DFT results

At the GW (G0W0@PBE) level, thortveitite-type In2Si2O7 shows a calculated energy band gap of 4.67 eV.
At the GW (G0W0@PBE) level, K3Sb in P63/mmc shows a calculated energy band gap of 0.83 eV. Experimentally, it has a band gap of 1.1 eV (α).
According to HSE, Pb2SnTiO6 in P4/mmm has a calculated energy band gap of 3.06 eV.
At the LDA level, beta-quartz SiO2 (biaxially strained by +3% in the (11-20) plane) shows a calculated energy band gap of 5.23 eV. Experiment gives SiO2 (P3221) an optical gap of 8.5 eV (the onset of absorption, not the exciton's peak, at 80 K, by optical absorption, on a single crystal).
According to GGA-PBE, RuCu in P3m1 has a calculated energy band gap of 0.00 eV.
At the PBEsol+D3(BJ) level, ZnI2O6 in P21 shows a calculated energy band gap of 3.26 eV. In experiments on it, the optical gap is 3.9 eV (at room temperature, by optical absorption).
According to r²SCAN, Cu6AuSn in P4/mmm has a calculated energy band gap of 0.00 eV.
At the GW (G0W0@PBE) level, wurtzite SiGe in P63mc shows a calculated energy band gap of 0.84 eV. Experiment gives Si0.5Ge0.5 (alloy, amorphous) an optical gap of 1.45 eV (film, hydrogenated a-Si,Ge:H, about 50 at.% Ge, glow discharge, Tauc plot).